Simulation summary

ScYN2 [P4/mmm], on the lattice of ScInN2 by MACE-MPA-0 (machine-learned potential) -> single-crystal elastic constant C44 147.9 GPa, Poisson's ratio (Hill) 0.217, aggregate compressional wave velocity V_P 9.052 km s⁻¹, polycrystalline shear wave velocity 5.444 km s⁻¹, Debye temperature (elastic) 777.6 K
YGaAl2N4 [P-42m, #111] by PET-OMAD-S (machine-learned potential) -> single-crystal elastic constant C44 53.62 GPa
MgCdZn6S8 [P-42m, #111] by SevenNet-0 (machine-learned potential) -> single-crystal elastic constant C44 36.69 GPa, Poisson's ratio (Hill) 0.321, aggregate compressional wave velocity V_P 5.165 km s⁻¹, polycrystalline shear wave velocity 2.652 km s⁻¹, Debye temperature (elastic) 319.0 K
chalcopyrite zinc tin phosphide [I-42d, #122] by CHGNet 0.3.0 (machine-learned potential) -> single-crystal elastic constant C44 13.04 GPa, Poisson's ratio (Hill) 0.410, aggregate compressional wave velocity V_P 4.178 km s⁻¹, polycrystalline shear wave velocity 1.629 km s⁻¹, Debye temperature (elastic) 192.7 K [measured: Debye temperature = 352 K (chalcopyrite)]
Hf2ZrNb2N5 [R-3m, #166] by MACE-MPA-0 (machine-learned potential) -> single-crystal elastic constant C44 155.7 GPa, Poisson's ratio (Hill) 0.327, aggregate compressional wave velocity V_P 6.509 km s⁻¹, polycrystalline shear wave velocity 3.301 km s⁻¹, Debye temperature (elastic) 488.2 K
wurtzite indium nitride [P63mc, #186] by revPBE+D3(BJ) -> single-crystal elastic constant C44 43.55 GPa, Poisson's ratio (Hill) 0.327, empirical Vickers hardness estimate 7.485 GPa, aggregate compressional wave velocity V_P 5.354 km s⁻¹, polycrystalline shear wave velocity 2.713 km s⁻¹, Debye temperature (elastic) 360.2 K [measured: Vickers hardness = 11.2 GPa, Debye temperature = 660 K (calorimetric, fit over narrow temperature range, heat capacity Debye fit); InN (P63mc): C44 = 55 GPa (film, grazing-incidence inelastic x-ray scattering)]
RhCo [P-6m2, #187] by PET-OMat-S (machine-learned potential) -> single-crystal elastic constant C44 90.16 GPa
TiZn2 [Fd-3m, #227] by PBEsol -> single-crystal elastic constant C44 73.29 GPa, max. atomic spin moment m_s 0.805 Bohr magnetons, Poisson's ratio (Hill) 0.250, aggregate compressional wave velocity V_P 5.649 km s⁻¹, polycrystalline shear wave velocity 3.260 km s⁻¹, Debye temperature (elastic) 442.4 K